Calculated properties

According to r2SCAN+U, GaAl2VO6 (R3, rhombohedral) (temperature: 600 K) has a phononic part of the thermal conductivity for heat flow along the crystallographic a axis of 5.5 W/(m·K), a κ_L,b of 5.5 W/(m·K) and a lattice thermal conductivity along [001] of 6.2 W/(m·K).
According to DFT (r2SCAN), Sc6MoO12 (R-3) (at 600 K) has a phononic part of the thermal conductivity for heat flow along the crystallographic a axis of 2.8 W/(m·K), a κ_L,b of 2.8 W/(m·K) and a lattice thermal conductivity along [001] of 3.5 W/(m·K).
When CaO (Fm-3m) is measured, the thermal conductivity is 30 W/(m K) (300 K). At the DFT (r2SCAN) level, calcium oxide (CaO) (P6_3/mmc, hexagonal) (temperature: 300 K) shows a phononic part of the thermal conductivity of 14 W/(m·K), a phonon thermal conductivity of the isotopically pure crystal of 14 W/(m·K), a lattice thermal conductivity at a grain size of 100 nm of 10 W/(m·K), a lattice heat diffusivity of 5.4 mm²/s, an isochoric heat capacity per unit volume of 2.52 MJ/(m³ K) and a C_v-weighted anharmonic phonon linewidth as % of frequency of 1.6.
At the DFT (r2SCAN) level, Ba2SiO4 (P21/m) (at 300 K) shows a phononic part of the thermal conductivity for heat flow along the crystallographic a axis of 1.4 W/(m·K), a κ_L,b of 1.2 W/(m·K) and a lattice thermal conductivity along [001] of 1.6 W/(m·K).